First-principles data

1. NiSc7S6 in R-3, (3-2-12) surface: r2SCAN meta-GGA (remark: on (3−2−12), with the saddle 0.25 eV below the gas) ΔE‡_diss from NH3(g) (r²SCAN) 0.00 eV
2. ScZr2TlC2S2 in R3m: r2SCAN meta-GGA ΔH_f -1.14 eV atom⁻¹
3. W7S30 in P1: HSE06+D3 calculated band gap in the presence of spin-orbit coupling 2.25 eV
4. WSi2 in C2/c: r2SCAN meta-GGA calculated density 9.92 g cm⁻³, atomisation energy per atom 6.03 eV atom⁻¹, electronic density of states at the Fermi level N(E_F) 0.054 per eV per atom; vs experiment: WSi2 (I4/mmm): density = 9.86 g/cm³
5. AgSe in Cmcm: r2SCAN meta-GGA magnetic moment 0.00 μ_B/atom
6. Ca3Pd15Bi2 in P-6m2: r2SCAN meta-GGA ΔH_f -0.42 eV atom⁻¹
7. Ni2RhAu2Zn3Al in I4mm: r2SCAN meta-GGA bulk modulus K 166 GPa
8. TlSbO2 in Cc: HSE06 hybrid DFT calculated minimum direct energy gap 3.36 eV, calculated band gap in the presence of spin-orbit coupling 2.98 eV
9. Ra4In7AlTe16 in Pm: HSE06 hybrid DFT calculated band gap 1.93 eV
10. CuBe3AlO5 in R3m: DFT (PBEsol) volume 8.0 A^3/atom
11. CaNi5Pt42 in P-3m1: r2SCAN meta-GGA magnetic moment 0.33 μ_B/atom
12. RbIn4As3S2 in P-4m2, elements: metals: r2SCAN+rVV10 minimum anti-site pair energy 2.98 eV
13. Hf4Nb6InSn4C8 in P2/m: r2SCAN meta-GGA volume 15.7 A^3/atom
14. Li2Te2O5 in Pbcn, (010) surface: r2SCAN meta-GGA surface energy per unit area 0.24 J/m2
15. VRu3Ir2 in Cmcm: r2SCAN meta-GGA a-axis plasma energy ħω_p 4.81 eV, plasma frequency along the b axis 4.70 eV, plasma energy along the c direction 3.79 eV
16. Na3Mo3Sb2As in P21/m, non-spin-polarized: r2SCAN+rVV10 calculated density 5.54 g cm⁻³, atomisation energy per atom 3.65 eV atom⁻¹, electronic density of states at the Fermi level N(E_F) 0.209 per eV per atom
17. CsNaSi2 in I41/acd: r2SCAN+rVV10 volume 36.0 A^3/atom
18. CuIrTe2 in Pnnm: r2SCAN+rVV10 bulk modulus K 119 GPa
19. Hf2SeS3 in P-3m1: r2SCAN+rVV10 magnetic moment 0.00 μ_B/atom
20. BeGeAs2 in Pna21: r2SCAN+rVV10 calculated density 4.91 g cm⁻³, energy above the convex hull of competing phases 14 meV/atom, atomisation energy per atom 3.75 eV atom⁻¹
21. suanite (Mg2B2O5): a hybrid's calculation of manganese's light (HSE06 ΔSCF on r2SCAN+U's structure, scaled to measurement) emission energy E_em of Mn²⁺ 1.94 eV
22. CsNbBAsO6 in Pna21: r2SCAN meta-GGA bulk modulus K 50 GPa
23. Ga2HfS4 in P3m1, (0001) surface: r2SCAN+rVV10 surface energy per unit area 0.13 J/m2
24. Cs2RbCuWSeS4 in P21/m: r2SCAN+rVV10 bulk modulus K 15 GPa
25. Ti3PtC2 in P63/mmc, rich: C: r2SCAN meta-GGA E_surf for the lowest-energy termination of the most easily formed face in the C-rich limit 1.57 J/m2, WF of the most easily formed facet in its most stable termination at the carbon-rich chemical potential limit 4.25 eV
26. Ti2BC in P21/m: r2SCAN meta-GGA calculated density 4.58 g cm⁻³, energy above the convex hull of competing phases 41 meV/atom, atomisation energy per atom 6.72 eV atom⁻¹, electronic density of states at the Fermi level N(E_F) 0.30 per eV per atom
27. Lu3HfN4 in R-3m: r2SCAN meta-GGA magnetic moment 0.00 μ_B/atom
28. GdMnBi2 in P4/nmm: r2SCAN meta-GGA volume 26.7 A^3/atom
29. Zr2O in Imma: r2SCAN meta-GGA calculated band gap 0.00 eV
30. Ti4Ge7TcF32 in P1: r2SCAN+U+rVV10 volume 13.8 A^3/atom
31. BeMoO4 in P3121: r2SCAN meta-GGA magnetic moment 0.00 μ_B/atom
32. V2GeAs3 in C2/m: r2SCAN meta-GGA ΔH_f -0.33 eV atom⁻¹